beta-Si3N4 (P63/m)
functional: the RPA on formation and cohesion (on r2SCAN's orbitals)
formation energy in the random phase approximation: -1.20 eV per atom
RPA atomization energy per atom: 5.84 eV per atom
measured: formation enthalpy = -828 kJ/mol, or -1.226 eV/atom (powder, 298.15 K, fluorine combustion calorimetry); Si3N4 (α, P31c): cohesive energy = 3993.2 kJ/mol

CsS₂Se₃Ta₂TeW (Cm)
functional: the RPA on formation and cohesion (on r2SCAN's orbitals)
formation energy in the random phase approximation: -1.00 eV per atom

NiSi2 (Fm-3m)
functional: the RPA on formation and cohesion (on r2SCAN's orbitals)
formation energy in the random phase approximation: -0.23 eV per atom
RPA atomization energy per atom: 4.62 eV per atom
measured: formation enthalpy = -87 kJ/mol

ReTi₂ (P3̄m1)
functional: the RPA on formation and cohesion (on r2SCAN's orbitals)
remark: from hcp Ti
formation energy in the random phase approximation: -0.29 eV per atom